Computed values

At the LDA level, a 2D sheet of chromium(III) oxide chloride (CrOCl) shows a cell length a of 3.121 angstrom, a unit-cell edge length b of 3.789 angstrom, a nearest-neighbor distance averaged over all atoms of 2.056 angstrom and an out-of-plane distance between the outermost atoms of 5.006 angstrom. At the rev-vdW-DF2 level, MgSn3Cd2O6 (space group P4mm) (at 3 GPa) shows a cell length a of 3.964 angstrom, a lattice parameter c of 11.68 angstrom, a theoretical density of 6.345 g/cm³ and a nearest-neighbor distance averaged over all atoms of 2.171 angstrom. According to PBE, trigonal Sn7Ge3Si2 (space group P3m1, No. 156) has a cell length a of 4.414 angstrom, a lattice parameter c of 21.65 angstrom, a theoretical density of 5.023 g/cm³, a nearest-neighbor distance averaged over all atoms of 2.632 angstrom, a shortest Ge–neighbor distance in the first coordination shell of 2.500 angstrom and a maximum first-shell bond length around germanium of 2.698 angstrom. At the PBEsol level, monoclinic InAlGa2As2Bi2 (space group Pm, No. 6) shows a cell length a of 7.064 angstrom, a unit-cell edge length b of 4.306 angstrom, a lattice parameter c of 7.459 angstrom, a theoretical density of 6.214 g/cm³, a nearest-neighbor distance averaged over all atoms of 2.556 angstrom and a conventional-cell β of 90.15 °. According to PBEsol, cubic perovskite yttrium monoaluminate (space group Pm-3m, No. 221) has a cell length a of 3.677 angstrom, a theoretical density of 5.476 g/cm³, a nearest-neighbor distance averaged over all atoms of 1.991 angstrom and a minimum distance from Al to any other atom of 1.838 angstrom. In experiments on YAlO3 (perovskite, Pnma), the density is 5.37 g/cm³ (single crystal). At the PBEsol level, monoclinic In2AlSb3 (space group Cm, No. 8) (44% unlike-species pairs, Cm ordering) shows a cell length a of 15.00 angstrom, a unit-cell edge length b of 4.531 angstrom, a lattice parameter c of 12.78 angstrom, a theoretical density of 5.254 g/cm³, a nearest-neighbor distance averaged over all atoms of 2.731 angstrom and a conventional-cell β of 115.2 °. According to PBE+D3(BJ), In4TeSeS2 (space group P3m1) has a cell length a of 4.036 angstrom, a lattice parameter c of 16.57 angstrom, a theoretical density of 5.186 g/cm³ and a nearest-neighbor distance averaged over all atoms of 2.649 angstrom. According to r²SCAN, orthorhombic ZrSi2O6 (space group C222, No. 21) (pressurized to 6 GPa) has a cell length a of 5.091 angstrom, a unit-cell edge length b of 9.600 angstrom, a lattice parameter c of 5.913 angstrom, a theoretical density of 2.797 g/cm³, a nearest-neighbor distance averaged over all atoms of 1.633 angstrom and a shortest O–neighbor distance in the first coordination shell of 1.591 angstrom. According to PBE, monoclinic AgCu7O4 (space group C2/m, No. 12) has a cell length a of 6.404 angstrom, a lattice parameter c of 8.906 angstrom, a theoretical density of 6.066 g/cm³, a nearest-neighbor distance averaged over all atoms of 1.889 angstrom and a conventional-cell β of 96.92 °. At the PBE level, orthorhombic WTiO4 (space group Cmmm, No. 65) (biaxial ε_∥ = +1%, (010) plane) shows a cell length a of 6.744 angstrom, a unit-cell edge length b of 6.888 angstrom, a lattice parameter c of 2.898 angstrom, a theoretical density of 7.296 g/cm³, a nearest-neighbor distance averaged over all atoms of 2.000 angstrom and a shortest O–neighbor distance in the first coordination shell of 1.985 angstrom. According to PBEsol, monoclinic Ag2H2OSe (space group Pm, No. 6) has a cell length a of 4.204 angstrom, a unit-cell edge length b of 4.207 angstrom, a lattice parameter c of 5.005 angstrom, a theoretical density of 5.939 g/cm³, a nearest-neighbor distance averaged over all atoms of 1.566 angstrom and a conventional-cell β of 99.03 °. At the PBE+U level, monoclinic BaCuCrF7 (space group C2, No. 5) shows a cell length a of 10.77 angstrom, a unit-cell edge length b of 9.987 angstrom, a lattice parameter c of 5.817 angstrom and a conventional-cell β of 118.2 °. At the r²SCAN level, orthorhombic In6AlGaS8 (space group Amm2, No. 38) shows a cell length a of 11.22 angstrom, a unit-cell edge length b of 11.70 angstrom, a lattice parameter c of 6.289 angstrom, a theoretical density of 4.189 g/cm³, a nearest-neighbor distance averaged over all atoms of 2.476 angstrom and a shortest Ga–neighbor distance in the first coordination shell of 2.287 angstrom. According to PBE, monoclinic AgAlSeTe (space group Cc, No. 9) has a cell length a of 8.794 angstrom, a unit-cell edge length b of 8.800 angstrom, a lattice parameter c of 7.207 angstrom, a theoretical density of 5.020 g/cm³, a nearest-neighbor distance averaged over all atoms of 2.554 angstrom and a conventional-cell β of 125.9 °. According to PBEsol, monoclinic LaLuTa2O8 (space group C2, No. 5) (biaxial ε_∥ = -3.6%, (100) plane) has a cell length a of 6.999 angstrom, a unit-cell edge length b of 10.67 angstrom, a lattice parameter c of 4.893 angstrom, a theoretical density of 9.203 g/cm³, a nearest-neighbor distance averaged over all atoms of 1.966 angstrom and a shortest O–neighbor distance in the first coordination shell of 1.861 angstrom. According to PBEsol, orthorhombic Fe3NiO4 (space group Pmmm, No. 47) (biaxial ε_∥ = +1%, (001) plane) has a cell length a of 3.035 angstrom, a unit-cell edge length b of 4.272 angstrom, a lattice parameter c of 5.869 angstrom, a theoretical density of 6.334 g/cm³, a nearest-neighbor distance averaged over all atoms of 2.106 angstrom and a shortest O–neighbor distance in the first coordination shell of 2.093 angstrom. At the PBEsol level, tetragonal CaNi2Si2 (space group I4/mmm, No. 139) shows a cell length a of 3.948 angstrom, a lattice parameter c of 9.579 angstrom, a theoretical density of 4.752 g/cm³ and a nearest-neighbor distance averaged over all atoms of 2.438 angstrom. Experimentally, it has a = 3.987, c = 9.672 Å (diffraction). At the r²SCAN level, hexagonal Ru7B3 (space group P63mc, No. 186) shows a cell length a of 7.468 angstrom, a lattice parameter c of 4.710 angstrom, a theoretical density of 10.80 g/cm³, a nearest-neighbor distance averaged over all atoms of 2.132 angstrom, a shortest Ru–neighbor distance in the first coordination shell of 2.123 angstrom and a maximum first-shell bond length around ruthenium of 2.194 angstrom. Experiment gives it a = 7.47, c = 4.71 Å (Ru7B3 type) and a density of 10.789 g/cm³ (X-ray). At the PBEsol level, hexagonal NbMoAl6 (space group P-6m2, No. 187) (pressurized to 2.5 GPa) shows a cell length a of 5.519 angstrom, a lattice parameter c of 4.558 angstrom, a theoretical density of 4.844 g/cm³, a nearest-neighbor distance averaged over all atoms of 2.746 angstrom and a mean Al-site bond distance (CN = 12) of 2.769 angstrom. According to PBE, trigonal Ba2CrMnO6 (space group P-3m1, No. 164) (biaxial ε_∥ = -1%, (0001) plane) has a cell length a of 5.738 angstrom, a lattice parameter c of 4.780 angstrom, a theoretical density of 5.819 g/cm³, a nearest-neighbor distance averaged over all atoms of 2.112 angstrom, a shortest Ba–neighbor distance in the first coordination shell of 2.873 angstrom and a maximum first-shell bond length around barium of 3.022 angstrom. At the PBE level, monoclinic TaW (space group P2/m, No. 10) shows a cell length a of 2.825 angstrom, a unit-cell edge length b of 4.581 angstrom, a lattice parameter c of 7.908 angstrom, a theoretical density of 17.76 g/cm³, a nearest-neighbor distance averaged over all atoms of 2.749 angstrom and a conventional-cell β of 90.65 °. According to r²SCAN, Ti2CN (space group P-3m1) has a cell length a of 3.032 angstrom, a lattice parameter c of 14.84 angstrom, a theoretical density of 5.132 g/cm³ and a nearest-neighbor distance averaged over all atoms of 2.125 angstrom. According to PBE+U, post-spinel CaV2O4 has a cell length a of 9.284 angstrom, a unit-cell edge length b of 3.097 angstrom and a lattice parameter c of 10.82 angstrom. As measured, CaV2O4 (Pnma) has a = 9.206, b = 10.674, c = 3.009 Å (orthorhombic CaFe2O4 type, 300 K, Pnam setting, powder XRD, on the paper's own axes). According to PBEsol, rock-salt lithium chloride has a cell length a of 5.061 angstrom, a theoretical density of 2.172 g/cm³, a nearest-neighbor distance averaged over all atoms of 2.530 angstrom, a shortest Li–neighbor distance in the first coordination shell of 2.530 angstrom and a maximum first-shell bond length around lithium of 2.530 angstrom. Experiment gives LiCl (Fm-3m) a = 5.13 Å (rock-salt (B1), 298 K) and a density of 2.07 g/cm³ (rock-salt).